[HSE06] fluoroperovskite caesium calcium fluoride (remark: without LO-TO splitting): highest zone-center phonon = 345 cm⁻¹
[PBEsol] orthorhombic ErSc3O6 in Pcca (remark: without LO-TO splitting): highest zone-center phonon = 670 cm⁻¹
[r2SCAN] Ba3ZnNb2O9 in P-3m1 (remark: without LO-TO splitting): highest zone-center phonon = 785 cm⁻¹; vs experiment: highest zone-centre phonon = 783.7 cm⁻¹ (powder, 295 K, Raman)
[r2SCAN] rhombohedral PbZrO3 in R3m (remark: without LO-TO splitting): highest zone-center phonon = 560 cm⁻¹
[PBEsol] Na3SbS4 in I-43m (remark: without LO-TO splitting): highest zone-center phonon = 366 cm⁻¹
[r2SCAN] triclinic NaSi2BO6 in P1 (remark: without LO-TO splitting): highest zone-center phonon = 1183 cm⁻¹
[r2SCAN] orthorhombic tantalum oxide phosphate in Imm2 (remark: without LO-TO splitting): highest zone-center phonon = 1106 cm⁻¹
[HSE06] monoclinic ZnAsP in P21 (remark: without LO-TO splitting): highest zone-center phonon = 400 cm⁻¹
[r2SCAN] Sc2GaSe2F5 in I-4m2 (remark: without LO-TO splitting): highest zone-center phonon = 515 cm⁻¹
[r²SCAN+rVV10] orthorhombic bismuth selenide chloride in Pnma (remark: without LO-TO splitting): highest zone-center phonon = 223 cm⁻¹
[r2SCAN] orthorhombic NaMgSeCl in Pmc21 (remark: without LO-TO splitting): highest zone-center phonon = 316 cm⁻¹
[r2SCAN] Sr2ZrTiO6 in P21/c (remark: without LO-TO splitting): highest zone-center phonon = 814 cm⁻¹
[r2SCAN] trigonal SrLa4Ti4O15 in P3c1 (remark: without LO-TO splitting): highest zone-center phonon = 785 cm⁻¹
[r²SCAN+rVV10] triclinic NbS2ICl in P-1 (remark: without LO-TO splitting): highest zone-center phonon = 588 cm⁻¹
[r2SCAN] rhombohedral CsBaLuF6 in R3 (remark: without LO-TO splitting): highest zone-center phonon = 515 cm⁻¹
[HSE06] magnesium aluminum oxide spinel in Fd-3m (remark: without LO-TO splitting): highest zone-center phonon = 774 cm⁻¹; vs experiment: highest zone-centre phonon = 768 cm⁻¹ (cubic spinel, single crystal, confocal Raman)
[r2SCAN] tetragonal KLiCdS2 in I-4m2 (remark: without LO-TO splitting): highest zone-center phonon = 345 cm⁻¹
[r²SCAN+rVV10] tetragonal CsBa2I4Cl in I4/mcm (remark: without LO-TO splitting): highest zone-center phonon = 135 cm⁻¹
[r2SCAN] K3Ba3AsP2 in P-62m (remark: without LO-TO splitting): highest zone-center phonon = 203 cm⁻¹
[r2SCAN] rhombohedral magnesium fluorozirconate in R-3 (remark: without LO-TO splitting): highest zone-center phonon = 648 cm⁻¹
[HSE06] sillimanite (Al2SiO5) (remark: without LO-TO splitting): highest zone-center phonon = 1187 cm⁻¹
[r2SCAN] rhombohedral Li2Pb2Te3 in R-3m (remark: without LO-TO splitting): highest zone-center phonon = 340 cm⁻¹
[r2SCAN] LaB3O6 in C2/c (remark: without LO-TO splitting): highest zone-center phonon = 1417 cm⁻¹
[r2SCAN] trigonal Ga6S7 in P3m1 (remark: without LO-TO splitting): highest zone-center phonon = 450 cm⁻¹
[r2SCAN] rhombohedral Li3TlF6 in R3 (remark: without LO-TO splitting): highest zone-center phonon = 459 cm⁻¹
[r²SCAN+rVV10] monoclinic K2TeI2Cl4 in C2/m (remark: without LO-TO splitting): highest zone-center phonon = 264 cm⁻¹
[r2SCAN] In2TiO5 in Pnma (remark: without LO-TO splitting): highest zone-center phonon = 812 cm⁻¹
[r²SCAN+rVV10] cubic CsNaHfF6 in F-43m (remark: without LO-TO splitting): highest zone-center phonon = 589 cm⁻¹
[r2SCAN] Y2OS2 in P21/c (remark: without LO-TO splitting): highest zone-center phonon = 516 cm⁻¹
[r2SCAN] orthorhombic praseodymium oxyselenide in Amm2 (remark: without LO-TO splitting): highest zone-center phonon = 494 cm⁻¹
[r2SCAN] trigonal K3Lu(AsO4)2 in P-3m1 (remark: without LO-TO splitting): highest zone-center phonon = 937 cm⁻¹
[PBEsol] rhombohedral Nd4Ti3O12 in R-3 (remark: without LO-TO splitting): highest zone-center phonon = 757 cm⁻¹